## TiSi4C5 (R3m), at 2 GPa
r²SCANh results
calculated lowest direct band-gap energy E_dir: 2.381 eV

## Ge3Si3N8 (C2), uniaxial strain ∥ [100]: +1%
GLLB-SC results
calculated lowest direct band-gap energy E_dir: 4.459 eV

## GeSiO4 (Cmmm)
GW (G0W0@PBEsol) results
calculated lowest direct band-gap energy E_dir: 5.727 eV

## Ru4Ge3Si (R3)
DFT-PBEsol results
remark: doubtful: the gap is so narrow that the bands may be crossed or inverted
calculated lowest direct band-gap energy E_dir: 0.262 eV

## Ga3Al3As5Sb (Cm), biaxially strained by +2% in the (001) plane, cell otherwise fixed
HSE06@PBE results
calculated lowest direct band-gap energy E_dir: 1.075 eV

## ScGaAlN3 (P3m1)
PBE0 results
calculated lowest direct band-gap energy E_dir: 4.048 eV

## Cs2NaAlF6 (Fm-3m)
DFT-r2SCAN results
calculated lowest direct band-gap energy E_dir: 8.063 eV

## alpha-chromic oxide
DFT-PBEsol results
calculated lowest direct band-gap energy E_dir: 1.436 eV
experiment: Cr2O3 (corundum, R-3c): smallest direct gap 3.2 eV (film, 300 K, UV-Vis-IR absorption)